Zn2HgCdTe4 (#160), Ag_{Zn} (site 2 of 2), 1 in 8; PET-OMat-S (machine-learned potential); substitution energy 0.76 eV
ZnIn2S4 (zinc thioindate) (#160), two-dimensional crystal, 1 layer; HSE06+D3(BJ); computed smallest direct gap 0.177 eV [observed: ZnIn2S4 (hexagonal layered, P63mc): band gap = 2.88 eV (few layers, 20 layers, optical absorption)]
Bi2NiF8, Pb_{Bi} in a sheet, 1 in 6; r2SCAN (remark: not the ground state); net spin moment of the cell 7 μB; largest spin moment on one atom 1.810 μB
Ga2Ni2Ba(100) surface (#139), 6.2 Å film; PET-OMat-S (machine-learned potential); surface energy 0.75 J/m²
AlZn3Zr4(110) surface (#123), 10.8 Å film; PBEsol; density of states within about 0.2 eV of the Fermi level 1.038 states/eV per atom
Al3In2PdY3 (#157), H_{i}^{0}, 27-atom cell, from the pure elements; HSE06 (remark: doubtful: it includes the strain energy of another functional's geometry); formation energy 0.07 eV
Bi2AgPd9 (#123), O_{i}^{0}, 24-atom cell; r2SCAN+rVV10; density of states within about 0.4 eV of the Fermi level 0.632 states/eV per atom
Ga2NiBa(10-10) surface (#166), 7.2 Å film; WC (remark: doubtful: it includes the strain energy of another functional's geometry); surface energy 1.15 J/m²